{"formula": "orthorhombic Mn7FeNi8", "sg": "Fmmm", "case": "+0.5% uniaxial strain along [100]", "xc": "PBE", "density of electronic states g(E) within roughly 0.4 eV on either side of the Fermi level [states/eV per atom]": 0.823, "spin polarisation near the Fermi level [%]": -50.43, "largest on-site spin moment [μB]": 3.463, "total energy per atom referenced to zero strain [meV atom⁻¹]": 0.051, "stress along the uniaxial loading direction (positive for tension) [GPa]": 0.226}
{"formula": "Hf3TiS3Se5", "sg": "P3m1", "case": "on the lattice of Hf3ZrS3Se5", "xc": "PBE+D3(BJ)", "average nearest-neighbor distance [Å]": 2.589, "average of the 6 shortest interatomic distances from the Ti site [Å]": 2.588}
{"formula": "rhombohedral GaAlO3", "sg": "R-3", "case": "-0.8% biaxial strain in the (0001) plane", "xc": "PET-MAD-S 1.6+D3(BJ) (machine-learned potential)", "volume [Å3/atom]": 8.9}
{"formula": "W2S3Se", "case": "two-dimensional (2D) nanosheet", "xc": "PBE", "remark": "doubtful", "CBM depth below vacuum [eV]": 3.39}
{"formula": "trigonal CuVS2", "sg": "P-3m1", "xc": "PBE", "remark": "not the ground state", "D_calc [g/cm³]": 4.837, "average nearest-neighbor distance [Å]": 2.471, "a-axis lattice constant [Å]": 3.520, "lattice parameter c [Å]": 5.713, "average of the 6 shortest interatomic distances from the Cu site [Å]": 2.512}
{"formula": "tetragonal SrMg2Pb", "sg": "P4/mmm", "xc": "PET-MAD-S 1.6 (machine-learned potential)", "remark": "doubtful: it relaxed to a cell whose proportions differ from the given one's by over 8%", "E_form [eV/atom]": -0.10}
{"formula": "tetragonal BaSnO2S", "sg": "P4/mmm", "case": "at 2 GPa", "xc": "r²SCAN", "remark": "doubtful", "density of electronic states g(E) within roughly 0.2 eV on either side of the Fermi level [states/eV per atom]": 0.052}
{"formula": "orthorhombic In2GaTe2Se", "sg": "Immm", "case": "at 1 GPa", "xc": "r²SCAN", "a-axis lattice constant [Å]": 4.187, "length of lattice vector b [Å]": 6.062, "lattice parameter c [Å]": 12.56, "D_calc [g/cm³]": 6.598, "average nearest-neighbor distance [Å]": 2.906, "d_min(Se–first shell) [Å]": 2.880}
{"formula": "monoclinic Ca3In2N4", "sg": "C2/c", "xc": "PBE", "electron band mass [m_e]": 0.16}
{"formula": "orthorhombic TiMnGa2", "sg": "Cmmm", "case": "+2.25% biaxial strain in the (001) plane", "xc": "SevenNet-l3i5 (machine-learned potential)", "volume [Å3/atom]": 14.7}
{"formula": "Ge4SSeTe2", "sg": "Pm", "xc": "optB88-vdW", "calculated lowest direct band-gap energy E_dir [eV]": 0.668}
{"formula": "Fe4Ir2PtNi", "sg": "C2/m", "xc": "PBE", "average of the 12 shortest interatomic distances from the Ir site [Å]": 2.637}
{"formula": "tetragonal Fe2Pt3Pd3", "sg": "P-4m2", "xc": "PBE", "E_form [eV/atom]": -0.15}
{"formula": "In3GaAs3Sb", "sg": "Amm2", "xc": "r2SCAN+D3(BJ)-ATM", "volume [Å3/atom]": 28.4}
{"formula": "rhombohedral SrAl2HfO6", "sg": "R32", "xc": "r²SCAN", "electron band mass [m_e]": 0.72}
{"formula": "LuGaAl2O6", "sg": "C2/m", "xc": "PBE+D3(BJ)", "electron band mass [m_e]": 0.37}
{"formula": "monoclinic Sc4InAl2GaN8", "sg": "P2/m", "case": "+1% uniaxial strain along [010]", "xc": "r2SCAN+rVV10", "electron band mass [m_e]": 0.33}
{"formula": "tetragonal Ge3C", "sg": "P-4m2", "xc": "LDA", "volume [Å3/atom]": 16.8}
{"formula": "orthorhombic NbMo3", "sg": "Cmmm", "xc": "r²SCAN", "density of electronic states g(E) within roughly 0.2 eV on either side of the Fermi level [states/eV per atom]": 0.470, "average band velocity magnitude at EF [10⁵ m/s]": 7.307}
{"formula": "tetragonal thorium disilicide (ThSi2)", "sg": "I4/mmm", "xc": "LDA", "volume [Å3/atom]": 19.6, "experiment": "ThSi2 (P6/mmm): volume 20.38 Å³/atom (diffraction)"}
{"formula": "TiNb3O8", "sg": "Immm", "case": "at 16 GPa", "xc": "r²SCAN", "a-axis lattice constant [Å]": 5.834, "length of lattice vector b [Å]": 6.595, "lattice parameter c [Å]": 6.750, "D_calc [g/cm³]": 5.813, "average nearest-neighbor distance [Å]": 1.936, "d_min(Nb–first shell) [Å]": 1.959}
{"formula": "orthorhombic CdZnO2", "sg": "Pmc2_1", "case": "+0.75% biaxial strain in the (010) plane", "xc": "PBEsol", "lowest optical phonon frequency at Γ (imaginary shown as negative) [1/cm]": 55.22}
{"formula": "CaSnSe2", "sg": "R-3m", "case": "+1.5% biaxial strain in the (11-20) plane", "xc": "PBE", "volume [Å3/atom]": 28.2}
{"formula": "rhombohedral SnGeSi6", "sg": "R3m", "xc": "GFN1-xTB (tight binding)", "remark": "without LO-TO splitting", "highest Γ-point phonon frequency [1/cm]": 453}
{"formula": "tetragonal Ca2PbSnF8", "sg": "P4mm", "xc": "PBE+D3", "calculated lowest direct band-gap energy E_dir [eV]": 3.362}
{"formula": "alpha-PbO2-type germanium(IV) oxide", "xc": "PBEsol", "volume [Å3/atom]": 9.2, "experiment": "GeO2 (P42/mnm): volume 9.23 Å³/atom (diffraction)"}
{"formula": "HfTi3Si3Ge", "sg": "Pm", "case": "-1% uniaxial strain along [001]", "xc": "rev-vdW-DF2", "density of electronic states g(E) within roughly 0.2 eV on either side of the Fermi level [states/eV per atom]": 0.299}
{"formula": "Sr3HfTi2O9", "sg": "P4/mmm", "xc": "r²SCAN", "calculated band gap [eV]": 2.23}
{"formula": "rhombohedral Si2O3H2", "sg": "R-3", "xc": "rev-vdW-DF2", "volume [Å3/atom]": 12.4, "experiment": "volume 12.79 Å³/atom (100 K, diffraction)"}
{"formula": "monoclinic ScInO3", "sg": "C2/m", "xc": "PBE", "calculated lowest direct band-gap energy E_dir [eV]": 2.800}
{"formula": "tetragonal HfTiSi2O8", "sg": "I-4m2", "xc": "WC", "volume [Å3/atom]": 10.2}
{"formula": "RuCoNiSi6", "sg": "Imm2", "xc": "PBE", "volume [Å3/atom]": 13.7}